With rev-vdW-DF2, we obtain for 1T-HfSe2 (P-3m1) (+2.4% shear strain between [1-100] and [11-20]) (remark: without LO-TO splitting) a highest zone-center phonon frequency of 215 cm⁻¹.
Calculations on MgZn3Se3Te (Pmm2) with HSE06 (remark: without LO-TO splitting) yield a highest zone-center phonon frequency of 316 cm⁻¹.
Calculations on Na3TeF (Pm-3m) with HSE06 yield a lowest optical phonon at the zone centre (negative if imaginary) of 107.8 cm⁻¹.
With r2SCAN, we obtain for MgLa2TiO6 (R-3) (remark: without LO-TO splitting) a highest zone-center phonon frequency of 729 cm⁻¹. When MgLa2TiO6 (P21/c) is measured, the highest zone-centre phonon is 722.2 cm⁻¹ (powder, Raman).
With r2SCAN, we obtain for Ti4GaSi (I422) a density of 5.021 g/cm³, a mean distance to the nearest neighbour of 2.602 Å, a lattice constant a of 6.201 Å, a lattice constant c of 4.976 Å and a mean distance from the Ti site to its 15 nearest neighbours of 3.012 Å.
Calculations on L21 YAu2In with mBEEF yield a volume of 21 Å³ per atom. When YAu2In (Fm-3m) is measured, the volume is 20.58 Å³/atom (diffraction).
With HSE06, we obtain for double perovskite Ba2GdSbO6 (remark: without LO-TO splitting) a highest zone-center phonon frequency of 772 cm⁻¹.
With PBEsol, we obtain for Sc2PdZn (P4/mmm) a volume of 18 Å³ per atom.